Simulation summary

## ZrOS (P213)
SevenNet-0+D3(BJ) (machine-learned potential) results
ΔHf: -2.59 eV/atom

## BeZn2SSe2 (P3m1)
r2SCAN meta-GGA results
ΔHf: -0.87 eV/atom

## In2GaScAl2N6 (Cm, #8)
DFT (PBE) results
ΔHf: -0.74 eV/atom

## hexagonal Pd2Ge (P-62m, #189)
DFT (PBE) results
ΔHf: -0.53 eV/atom

## hafnium oxide (HfO2) (Pca2_1, #29)
DFT (PBEsol) results
remark: doubtful: it includes the strain energy of another functional's geometry
ΔHf: -3.66 eV/atom
experiment: HfO2 (monoclinic, P21/c): formation enthalpy -1117.6 kJ/mol (298 K, combustion calorimetry)

## ordered Sn0.5Ge0.25Si0.25 (P3m1, #156)
PBE+D3 results
remark: doubtful: it includes the strain energy of another functional's geometry
ΔHf: 0.14 eV/atom

## LuPtSn intermetallic (P-62m, #189)
LAK results
remark: doubtful: it includes the strain energy of another functional's geometry
ΔHf: -1.05 eV/atom

## La2CeIr9 intermetallic (R3m, #160)
PET-OMat-S (machine-learned potential) results
ΔHf: -0.56 eV/atom

## Ti2SiGe (C2/m)
DFT (PBE) results
ΔHf: -0.49 eV/atom

## BiGaCS (R3m)
SevenNet-l3i5+D3(BJ) (machine-learned potential) results
ΔHf: 0.23 eV/atom

## Ga2CO (P3m1, #156)
MACE-MPA-0 (machine-learned potential) results
ΔHf: -0.51 eV/atom

## hafnium silicate (HfSiO4) (Pmn2_1, #31)
DFT (PBE) results
remark: doubtful: it includes the strain energy of another functional's geometry
ΔHf: -2.97 eV/atom
experiment: HfSiO4 (I41/amd): formation enthalpy -2050 kJ/mol (powder, 298 K, drop solution calorimetry)

## VSn2S3Se3 (Cm, #8), free-standing 2D crystal, 1 layer
PBE+D3(BJ) results
ΔHf: -0.41 eV/atom

## Cs2SiCl6 (Fm-3m, #225)
DFT-LDA results
ΔHf: -1.84 eV/atom

## ordered Mo0.5W0.5Te2 (C2/m, #12), free-standing 2D crystal, 1 layer
DFT-LDA results
remark: doubtful: it includes the strain energy of another functional's geometry
ΔHf: -0.01 eV/atom

## Pt3Se4Te2 (P3m1), sheet, 1 layer
SevenNet-l3i5 (machine-learned potential) results
remark: doubtful: it includes the strain energy of another functional's geometry
ΔHf: -0.37 eV/atom